[PBE+D3(BJ)] SbSI (antimony sulfoiodide) (Pnma, no. 62): formation energy = -0.5 eV per atom; vs experimental value: SbSI (phase not stated): formation enthalpy -25.4 kcal/mol (vapour pressure measurement)
[DFT-PBE] ordered InP0.25Sb0.75 (Pmm2, no. 25), neutral missing antimony atom (site 1 of 2), 32-atom host supercell: computed gap between filled and empty levels = 0.000 eV
[PET-OMat-S (machine-learned potential)] Al6CoIr5 (Cmmm, no. 65): volume = 13 Å³ per atom
[DFT (r2SCAN)] AlBN2 (R3m, no. 160), neutral missing aluminum atom, 28-atom host supercell (remark: doubtful): largest spin moment on one atom = 0.621 μB
[DFT-PBE] tetragonal Ni2BaAs2 (101) (I4/mmm, no. 139), thickness t = 11.5 Å: work function = 4.2 eV
[SevenNet-0 (machine-learned potential)] monoclinic hafnium oxide (010) (P21/c, no. 14), thickness t = 7.7 Å: surface energy = 2.3 J/m²
[DFT (LDA)] AgInS2 (silver indium sulfide) (Pna21, no. 33), (010) facet, thickness t = 4.1 Å (remark: doubtful: it includes the strain energy of another functional's geometry): surface energy = 0.4 J/m²
[DFT (r2SCAN)] AlInO3 (R32, no. 155) (remark: doubtful): hole mass (harmonic mean over directions) = 1.704 m_e
[DFT-PBEsol] fergusonite YNbO4 (C2/c), Ti substituting for Nb, 1 in 4: substitution energy = 1.8 eV
[DFT (LDA)] stishovite (silica), substitutional gallium impurity at the silicon site, 1 out of 8 (remark: doubtful: it includes the strain energy of another functional's geometry): substitution energy = 4.9 eV
[PBE+D3] ordered Mg0.5Cd0.5S (11-20) (P3m1, no. 156), thickness t = 10.2 Å (remark: doubtful: it includes the strain energy of another functional's geometry): surface energy = 0.6 J/m²
[SevenNet-l3i5 (machine-learned potential)] rhombohedral Ca3SiO5 (R3m): formation energy = -3.0 eV per atom; vs experimental value: formation enthalpy -700.6 kcal/mol (hatrurite)
[DFT (r2SCAN)] bcc tantalum (110), thickness t = 9.4 Å: work function = 4.9 eV; vs experimental value: work function 4.8 eV (bcc, (110) face)
[PBE0@PBE] BeCdSeTe (11-20) (P3m1, no. 156), thickness t = 8.3 Å: electron affinity = 3.2 eV
[DFT-PBEsol] ordered Sc0.75Al0.25N (010) (C2/m, no. 12), thickness t = 7.8 Å (remark: doubtful: it includes the strain energy of another functional's geometry): surface energy = 2.8 J/m²
[PBE+D3(BJ)] TiBr3 (titanium tribromide) (P-1, no. 2): magnetic moment = 0.2 μB per atom
[r2SCAN+rVV10] B2NAs (010) (C2/m, no. 12), thickness t = 3.9 Å (remark: doubtful: it includes the strain energy of another functional's geometry): surface energy = 1.4 J/m²
[DFT-PBEsol] Co2Fe (11-20) (P-6m2, no. 187), thickness t = 6.1 Å: magnetic moment = 2.0 μB per atom
[PET-MAD-S 1.6 (machine-learned potential)] Pt2Si3 (P63/mmc, no. 194), neutral platinum self-interstitial, 30-atom simulation cell, Pt-rich chemical potentials: formation energy = 0.5 eV
[DFT-PBEsol] Al3P2As (11-20) (P3m1, no. 156), thickness t = 9.8 Å: electron affinity = 4.8 eV
[DFT-PBEsol] SnSi2O6 (C2, no. 5), neutral missing tin atom, 36-atom host supercell: mean outward shift of the defect site's first shell of neighbours = 0.047 Å, largest shift of a host atom = 0.279 Å
[WC] Ga2CO (11-20) (P3m1, no. 156), thickness t = 5.0 Å (remark: doubtful): density of states within about 0.2 eV of the Fermi level = 0.141 states/eV per atom
[DFT (LDA)] CuGaS2 (copper gallium sulfide) (P3m1, no. 156), (11-20) facet, thickness t = 5.6 Å: ionization energy = 5.6 eV
[rev-vdW-DF2] Zr2ScC3 (I4/mmm, no. 139): density of states within about 0.2 eV of the Fermi level = 0.322 states/eV per atom